First-principles data

1. AgTcF7 (Pc): r2SCAN+rVV10 theoretical E_gap 0.25 eV
2. CrIClF (Fddd): r2SCAN+U theoretical E_gap 1.46 eV
3. CsKNiAs2 (Cmcm): HSE06 theoretical E_gap 1.73 eV
4. CsFeSnS3 (Cmcm): r2SCAN+rVV10 theoretical E_gap 0.29 eV
5. La2O2(CN2) (C2/m): r²SCAN theoretical E_gap 3.38 eV
6. benitoite-type KCaP3O9: r2SCAN0 theoretical E_gap 8.21 eV
7. SnSe (Cmc21): HSE06 theoretical E_gap 0.59 eV [lab value: SnSe (Pnma): band gap 0.9 eV (indirect)]
8. CeMg8Al (C2/m): PBE theoretical E_gap 0.00 eV
9. Cu2GeSe3 (Cc): HSE06 theoretical E_gap 0.46 eV [lab value: band gap 0.81 eV (300 K, optical absorption edge)]
10. KTaSe3 (Pnma): HSE06 theoretical E_gap 0.00 eV
11. SmPd5Al (P4/mmm): PBE (remark: 4f levels left out) theoretical E_gap 0.00 eV
12. Li4VO4F (P21): DD-r2SCANH theoretical E_gap 8.00 eV
13. KMoO3 (Pm-3m): r2SCANh theoretical E_gap 0.00 eV
14. La3NF6 (Imm2): HSE06 theoretical E_gap 4.15 eV
15. ordered BeI1.5Br0.5 (P2221): HSE06 theoretical E_gap 4.86 eV
16. FeSb2O6 (Immm): r2SCAN+U theoretical E_gap 0.88 eV
17. Li2CuTaSe4 (P-42m): HSE06 theoretical E_gap 2.85 eV
18. Cs2Zn3O4 (C2/c): HSE06 theoretical E_gap 3.34 eV
19. NaFe4As2 (P42/mnm): r²SCAN theoretical E_gap 0.00 eV
20. MgBeF4 (I41/amd): HSE06 theoretical E_gap 10.35 eV
21. MnS (P63/mmc): r²SCAN theoretical E_gap 1.13 eV
22. zinc-blende SrO: PBE theoretical E_gap 2.48 eV [lab value: SrO (Fm-3m): band gap 5.77 eV]
23. Ba3MnTc2O9 (R-3m): PBE+U theoretical E_gap 0.43 eV
24. Sc2Mg5Pt5Sn3 (C2): PBE theoretical E_gap 0.00 eV